Computed values

Cu2IBr (P-4m2) / PBE0 (remark: doubtful: it includes the strain energy of another functional's geometry) / energy of mixing from CuI and CuBr in the F-43m structure: 9.260 meV/atom
Zn5Se2Te3 (R3m), (11-20) surface, 6.4 Å film / WC / calculated smallest direct gap: 2.007 eV
NiFe (P-6m2), (11-20) surface, 4.9 Å film / RPBE (remark: doubtful: it includes the strain energy of another functional's geometry) / surface energy: 2.2 J/m²
TaMoSe4, arsenic-for-selenium substitution (next to 1 Mo and 2 Ta) in a sheet, sublattice concentration 1/24 / DFT (PBE) / lattice constant a: 3.401 Å / lattice constant b: 5.896 Å / height between the outermost atoms: 3.548 Å / mean distance from the doped site to its 3 nearest neighbours: 2.587 Å / change in area per atom: -0.312 %
tetragonal lanthanum orthovanadate (I41/amd, tetragonal), (110) facet, 10.5 Å slab / DFT-LDA / electron affinity: 4.6 eV
VMoN2 (P-6m2, hexagonal) / DFT (PBE) (remark: doubtful: it includes the strain energy of another functional's geometry) / formation energy: -0.6 eV per atom
B3P2N (Cmc21, orthorhombic) / PET-OMat-S (machine-learned potential) / formation energy: -0.4 eV per atom
Ti3Rh5 (Pbam, orthorhombic) / DFT (PBE) / lattice constant a: 5.408 Å / lattice constant b: 10.50 Å / lattice constant c: 4.121 Å; vs experiment: a = 5.36, b = 10.42, c = 4.08 Å (diffraction, on the paper's own axes)
WCrS2Se2 (P3m1), As substituting for S (next to 3 Cr), under -2% of biaxial strain in the (0001) plane, 1 in 8 / PBE+D3(BJ) (remark: doubtful) / net spin moment of the cell: 0.112 μB / largest spin moment on one atom: 0.080 μB
4H-tin(IV) sulfide / PBE+D3(BJ) / volume: 23 Å³ per atom
Ga3FeO6 (R3) / DFT (PBEsol) / largest spin moment on one atom: 3.980 μB / energy of mixing from Fe2O3 and Ga2O3 in the R-3c structure: 52.58 meV/atom
LiInTe2 (lithium indium ditelluride) (P4/mmm, tetragonal), neutral vacant tellurium site (next to 2 In and 4 Li), pure-element reservoirs, 32-atom supercell / PET-OMat-S (machine-learned potential) / formation energy: -0.2 eV
MgCdZn2O4 (Pm, monoclinic) / DFT-LDA / bulk modulus: 135 GPa
RuRhAl2 (P4/mmm, tetragonal) / PW91 (remark: doubtful) / density of states within about 0.4 eV of the Fermi level: 0.391 states/eV per atom
Ti2CO6 (C222, orthorhombic) / MACE-MPA-0 (machine-learned potential) / formation energy: -2.4 eV per atom
TaMo3 (R-3m, rhombohedral), neutral vacant tantalum site, 32 atoms/cell / DFT (PBEsol) / density of states within about 0.4 eV of the Fermi level: 0.658 states/eV per atom
PdNi (R-3m, rhombohedral), (11-20) facet, 5.4 Å slab / DFT (PBEsol) / magnetic moment: 0.6 μB per atom
TiPtSe3Te, two-dimensional crystal / r2SCAN meta-GGA (remark: doubtful) / density of states within about 0.4 eV of the Fermi level: 0.194 states/eV per atom
MnSO4 (manganese sulphate) (Cmcm, orthorhombic) / CHGNet 0.3.0 (machine-learned potential) / volume: 13 Å³ per atom; vs experiment: volume = 12.09 Å³/atom (diffraction)
ordered Ge0.1Si0.9 (Cm, monoclinic), neutral vacant silicon site (site 9 of 9), 30-atom cell, Si-rich growth conditions / DFT (PBE) (remark: doubtful: it includes the strain energy of another functional's geometry) / formation energy: 2.3 eV
PbTi3 (P63/mmc, hexagonal), (0001) facet, 4.7 Å slab / DFT-LDA / work function: 4.4 eV
ordered K0.5Na0.5H (P4/mmm, tetragonal), (110) facet, 10.3 Å slab / DFT-LDA / calculated smallest direct gap: 2.751 eV
layered LiCoO2 (R-3m), Cl substituting for O, 1 in 14 / r2SCAN meta-GGA / calculated widest gap near the Fermi level: 0.622 eV / calculated gap between filled and empty levels: 0.000 eV
AgAl (P-6m2, hexagonal), (11-20) facet, 5.9 Å slab / DFT (PBE) / surface energy: 0.8 J/m²